According to PBEsol, a neutral interstitial B atom (B$_{i}$) in tetragonal NaGa$_{4}$ in I4/mmm, #139 (25-atom cell, Ga-rich) (remark: doubtful) has a defect formation energy of 2.91 eV.
According to PBEsol, a substitutional Bi atom (Bi$_{Sb}$) in rhombohedral Sb (1 in 32) has a substitution energy of 0.04 eV.
At the PBE level, the (11-20) surface of Pb2SnS2Se in P3m1 (4.3 Å film) shows an electron affinity of 3.20 eV.
According to r2SCAN, the rhombohedral TaVC$_{2}$ (10-10) surface in R-3m, #166 (3.5 Å film) has a density of states within about 0.2 eV of the Fermi level of 0.533 states/eV per atom.
At the PW91 level, the monoclinic Li$_{4}$NiPdAs$_{4}$ (100) surface in C2/m, #12 (6.3 Å film) shows a work function of 3.31 eV.
According to SevenNet-l3i5+D3(BJ) (machine-learned potential), a 2D sheet of monoclinic AlSe in C2/m, #12 (1 layer) has an energy of formation of -0.51 eV per atom.
Experimentally, SrTiO3 (Pm-3m) has a band gap of 3.2 eV (powder, photoelectrochemical photocurrent spectrum). According to PBE, cubic SrTiO3 in Pm-3m has a calculated widest gap near the Fermi level of 1.901 eV and a calculated gap between filled and empty levels of 1.901 eV.
At the non-SCC DFTB+LJ (tight binding) level, 3R-MoS2 in R3m shows a calculated smallest direct gap of 2.195 eV.
At the PBE level, the monoclinic In$_{2}$GaSb$_{2}$As (010) surface in Cm, #8 (9.0 Å film) shows an ionization potential of 4.70 eV.
According to PBEsol+D3, a neutral O-site vacancy (V$_{O}$) (site 4 of 4) in monoclinic ordered NaGa$_{0.5}$Al$_{0.5}$O$_{2}$ in Pc, #7 (32-atom cell, from the pure elements) (remark: doubtful: it includes the strain energy of another functional's geometry) has a defect formation energy of 4.41 eV.
According to PBE, the orthorhombic ScCoSi (010) surface in Pnma, #62 (5.9 Å film) (remark: doubtful: it includes the strain energy of another functional's geometry) has a surface energy of 2.20 J/m².
According to r2SCAN, SrPbNiWO6 in F-43m has a largest spin moment on one atom of 1.694 μB.
At the PBE+D3(BJ) level, monoclinic ordered Zr$_{0.5}$Ti$_{0.5}$Te$_{2}$ in P2/m, #10 shows a volume of 26.8 Å³ per atom.
According to PET-OMat-S+D3(BJ) (machine-learned potential), the PbSb2O6-type SrSb$_{2}$O$_{6}$ (11-20) surface in P-31m, #162 (5.4 Å film) has a surface energy of 1.24 J/m².
According to MS2, rhombohedral ordered AlIn$_{0.5}$Ga$_{0.5}$O$_{3}$ in R3, #146 has a mean electron mass of 0.30 electron masses.
According to PBE, a slab model of the (100) surface of NiSb$_{2}$ (about 10 Å thick, with As for the outermost Sb) has a mean distance to the nearest neighbour of 2.432 Å, a height between the outermost atoms of 9.361 Å and a distance from a replaced site to the nearest atom of the rest of the film of 2.258 Å.
According to MACE-MPA-0 (machine-learned potential), hexagonal KNa$_{4}$Ba in P-6m2, #187 has a shear modulus (Hill average) of 3.30 GPa, a Young's modulus (Hill average) of 8.55 GPa, an elastic constant C11 of 11.03 GPa, an elastic constant C12 of 4.91 GPa, an elastic constant C13 of 4.39 GPa and an elastic constant C33 of 13.39 GPa.
According to r2SCAN, the cubic ordered Ta$_{0.5}$Nb$_{0.5}$Tc (110) surface in Fm-3m, #225 (9.0 Å film) (remark: doubtful: it includes the strain energy of another functional's geometry) has a surface energy of 3.04 J/m².
At the HSE06@PBE level, a 2D sheet of monoclinic ordered Sb$_{2}$Se$_{1.5}$Te$_{1.5}$ in Cm, #8 (2 layers) (remark: doubtful) shows an electron affinity of 4.16 eV.
At the LDA level, a F dopant on a N site (F$_{N}$) (site 4 of 6) in trigonal HfZrTiN$_{3}$ in P3m1, #156 (16.7% F) shows a lattice constant a of 3.112 Å, a lattice constant c of 16.80 Å, a mean distance from the doped site to its 6 nearest neighbours of 2.503 Å and a change in volume per atom of 10.42 %.
According to LDA, the L12 ZrIr$_{3}$ (111) surface (4.6 Å film) has a work function of 4.46 eV.
At the optB86b-vdW level, the rock-salt InN (110) surface (8.2 Å film) shows a density of states within about 0.2 eV of the Fermi level of 0.239 states/eV per atom.
At the PW91 level, a neutral O-site vacancy (V$_{O}$) (site 1 of 5) in orthorhombic Pb$_{2}$TiSnO$_{6}$ in Pmm2, #25 (30-atom cell, from the pure elements) (remark: doubtful: it includes the strain energy of another functional's geometry) shows a defect formation energy of 4.58 eV.
At the PBEsol level, P substituting for C (next to 4 Nb and 2 Sc) in Sc2Nb2BC in Cm (1 in 4) (remark: doubtful: it includes the strain energy of another functional's geometry) shows a substitution energy of -0.70 eV.